First-principles data

Task: estimate the HSE06 result for BaPb2 (P-3m1).
Answer: lowest optical phonon at the zone centre (negative if imaginary) 74.27 cm⁻¹

Task: estimate the r2SCAN result for orthorhombic Cd2Zn2S3Se (Amm2).
Answer: computed band gap 1.53 eV

Task: estimate the PBEsol result for cubic SrMgZnAl (F-43m) (at a pressure of 1.5 GPa).
Answer: density of states within about 0.2 eV of the Fermi level 0.332 states/eV per atom and mean Fermi velocity 8.592 10⁵ m/s

Task: estimate the WC result for Cu2InGaS4 (I-4) (+5.4% shear strain between [001] and [110]).
Answer: energy relative to the unstrained cell 7.421 meV/atom and shear stress 2.208 GPa

Task: estimate the r2SCAN result for cubic Rh2ZnAl (Fm-3m) (uniaxial ε_[001] = +2%, ε⊥ = 0).
Answer: lowest optical phonon at the zone centre (negative if imaginary) 187.4 cm⁻¹

Q: What does vdW-DF give for Ru3IrNi2 (P3m1)?
A: The formation energy is 0.04 eV/atom.

Task: estimate the PBEsol result for cubic ordered HgSe0.75S0.25 (P-43m) (remark: doubtful; metallic, and in good metals electrons carry most of the heat; the lattice part leaves out scattering by electrons, so may be too high).
Answer: mean lattice thermal conductivity at 300 K 0.848 W/(m K) and mean lattice thermal conductivity at 300 K with a single isotope of each element 0.850 W/(m K)

Task: estimate the PBEsol result for TaNbCo4Al6 (I4/mmm) (-1% biaxial strain in the (100) plane).
Answer: volume 12.8 Å³/atom

Q: What does PBEsol give for rhombohedral LiNa2BiBr6 (R3)?
A: The hole mass (harmonic mean over directions) is 2.680 m_e, the shear modulus (Hill average) is 6.33 GPa, the Young's modulus (Hill average) is 15.97 GPa, the elastic constant C11 is 25.28 GPa and the elastic constant C12 is 8.84 GPa.

Task: estimate the HSE06 result for tetragonal Li3NbO4 (lithium orthoniobate) (I-42m).
Answer: bulk modulus 64 GPa

Task: estimate the rev-vdW-DF2 result for monoclinic MgMnSe2 (Cm) (remark: not the ground state; doubtful: it includes the strain energy of another functional's geometry).
Answer: formation energy -0.76 eV/atom

Q: What does r2SCAN-L give for hexagonal ZrNbSiC (P-6m2)?
A: The formation energy is -0.69 eV/atom.

Task: estimate the HSE06 result for KRhSe2 (R3m).
Answer: lowest optical phonon at the zone centre (negative if imaginary) 97.51 cm⁻¹

Q: What does HSE06 give for tetragonal AgHg2GaS4 (I-42m)?
A: The volume is 23.8 Å³/atom.

Q: What does PBEsol give for K2NiCl4 (P4/mmm)?
A: The formation energy is -1.41 eV/atom.

Task: estimate the HSE06 result for orthorhombic Na2FeBr4 (Cmmm).
Answer: density 3.447 g/cm³, mean distance to the nearest neighbour 2.739 Å, lattice constant a 8.660 Å, lattice constant b 11.67 Å, lattice constant c 4.019 Å and mean distance from Na to its 6 nearest neighbours 2.958 Å

Q: What does DD-r2SCANH give for tetragonal SrMgO2 (I41/amd)?
A: The computed band gap is 6.22 eV.

Task: estimate the r2SCAN result for orthorhombic Cs4Na2Li2TeSe3 (Fmm2).
Answer: mean electronic relative permittivity 3.921 and long-wavelength refractive index (mean over directions) 1.980

Q: What does rev-vdW-DF2 give for rhombohedral Ta2GaGe (R3m)?
A: The volume is 17.1 Å³/atom.

Task: estimate the r2SCAN result for tetragonal ScRuCo2C (P4/mmm).
Answer: lattice constant a 3.837 Å, lattice constant c 4.023 Å, density 7.736 g/cm³, mean distance to the nearest neighbour 2.096 Å, shortest distance from Ru to its first shell of neighbours 2.011 Å and longest distance from Ru to its first shell of neighbours 2.011 Å

Task: estimate the PBEsol result for cubic BaSrOsH6 (F-43m).
Answer: volume 13.0 Å³/atom

Task: estimate the SevenNet-0 (machine-learned potential) result for cubic TaNb3Co4Ge4 (P-43m).
Answer: bulk modulus 152 GPa

Task: estimate the MACE-MPA-0 (machine-learned potential) result for trigonal ordered Zn0.25Cd0.75As2 (P-3m1).
Answer: energy of mixing from CdAs2 and ZnAs2 in the P-3m1 structure 11.15 meV/atom

Task: estimate the LDA (VWN) result for L11 PtCu (R-3m) (+3% biaxial strain in the (11-20) plane).
Answer: density of states within about 0.2 eV of the Fermi level 0.449 states/eV per atom and mean Fermi velocity 7.272 10⁵ m/s

Task: estimate the PET-OMat-S (machine-learned potential) result for trigonal Ni2CuMg3 (P-3m1).
Answer: lowest optical phonon at the zone centre (negative if imaginary) 107.3 cm⁻¹

Task: estimate the PET-OMAD-S (machine-learned potential) result for SrYAg2 (P4/mmm).
Answer: bulk modulus 45 GPa

Task: estimate the PET-OMat-S (machine-learned potential) result for tetragonal ScCuOSe (P4/nmm) (remark: without LO-TO splitting).
Answer: highest zone-center phonon frequency 540 cm-1

Q: What does r2SCAN give for rhombohedral Cd4SSeTe2 (R3m) (under biaxial strain of +1% in the (0001) plane)?
A: The computed band gap is 0.55 eV.

Task: estimate the LDA result for tetragonal zirconia (at a pressure of 5 GPa).
Answer: volume 10.4 Å³/atom
As measured, ZrO2 (P42/nmc) at ambient pressure has a volume of 11.16 Å³/atom (diffraction).

Task: estimate the HSE06 result for tetragonal Mo3Sn (P4/mmm) (with the lattice vectors of Ta3Sn).
Answer: computed band gap 0.00 eV

Q: What does PBEsol give for tetragonal InAl2P3 (I-4m2)?
A: The bulk modulus is 80 GPa.

Task: estimate the r2SCAN result for orthorhombic La4Se3SF4 (Fmm2).
Answer: volume 21.0 Å³/atom